Calculated properties

TiSnS4 [P2221], neutral antisite sulfur on the tin sublattice (S(Sn)), cell size N_atoms = 24; hybrid DFT (HSE06); calculated largest energy gap near the Fermi level: 1.522 eV; calculated energy gap between occupied and unoccupied states: 1.522 eV
Sn2Sb2STe4 [P-3m1]; hybrid DFT (HSE06); calculated largest energy gap near the Fermi level: 0.383 eV; calculated energy gap between occupied and unoccupied states: 0.383 eV
ZrS2I2 [P-1]; HSE06+SOC; calculated largest energy gap near the Fermi level: 2.043 eV; calculated energy gap between occupied and unoccupied states: 2.043 eV
Pb4SnZnTe6 [P1], neutral antisite tin on the lead sublattice (Sn(Pb)) (site 4 of 4), cell size N_atoms = 36; hybrid DFT (HSE06); calculated largest energy gap near the Fermi level: 0.546 eV; calculated energy gap between occupied and unoccupied states: 0.546 eV
Ag6TaNbS8 [P-4m2], neutral S vacancy (next to 3 Ag and 1 Nb), 32-atom cell; hybrid DFT (HSE06); calculated largest energy gap near the Fermi level: 2.552 eV; calculated energy gap between occupied and unoccupied states: 2.552 eV
In5AlP5As [Pm]; hybrid DFT (HSE06); calculated largest energy gap near the Fermi level: 1.445 eV; calculated energy gap between occupied and unoccupied states: 1.445 eV
CuRhF6 [R-3], neutral Rh-on-Cu antisite, 32-atom cell; r2SCAN-L; calculated largest energy gap near the Fermi level: 0.863 eV; calculated energy gap between occupied and unoccupied states: 0.124 eV
Ba2Bi2O7 [Imma], arsenic incorporated on the bismuth sublattice (As(Bi)) (site 1 of 2), site fraction 1/8; DD-RSH-CAM; calculated largest energy gap near the Fermi level: 2.196 eV; calculated energy gap between occupied and unoccupied states: 2.196 eV
Na2LiRhH6 [Fm-3m], neutral lithium vacancy defect (Vac(Li)), cell size N_atoms = 40; hybrid DFT (HSE06); calculated largest energy gap near the Fermi level: 3.605 eV; calculated energy gap between occupied and unoccupied states: 0.000 eV
chalcopyrite copper aluminum diselenide, silver incorporated on the copper sublattice (Ag(Cu)), 25% Ag doping; N12-SX; calculated largest energy gap near the Fermi level: 2.290 eV; calculated energy gap between occupied and unoccupied states: 2.290 eV [lab value: undoped CuAlSe2 (I-42d): band gap 2.74 eV (single crystal, 77 K, photoreflectance A exciton)]
orthorhombic magnesium germanium nitride, manganese incorporated on the germanium sublattice (Mn(Ge)), site fraction 1/8; DD-r2SCANH (remark: doubtful); calculated largest energy gap near the Fermi level: 2.377 eV [lab value: MgGeN2 (Pna21): band gap 4.28 eV (film, optical transmittance)]
Cs2SrCdCl6 [Fm-3m], neutral antisite cadmium on the strontium sublattice (Cd(Sr)), cell size N_atoms = 40; GW (G₀W₀@PBE); calculated largest energy gap near the Fermi level: 5.341 eV; calculated energy gap between occupied and unoccupied states: 5.341 eV